Computed values

Formula	Symmetry	Case	Functional	Result	expt.
Au2 Rh1 Sc1	No. 123	+3% uniaxial strain along [110], other dimensions held	mBEEF	electronic density of states near the Fermi level (within about 0.2 eV) 0.135 states/eV per atom; ΔE vs. the undeformed cell 7.956 meV per atom; uniaxial stress (+ tensile, − compressive) 5.633 GPa	-
ordered Rb0.5K0.5F	No. 166	-	DFT-r2SCAN	volume per atom 21 A^3/atom	-
C4 S6	No. 14	-	r²SCAN+D3(BJ)	volume per atom 19 A^3/atom	volume = 19.03 Å³/atom (293 K, diffraction)
Ge1 Ti2	No. 139	-	DFT-r2SCAN	resistivity ρ at 300 K 50 μΩ cm	-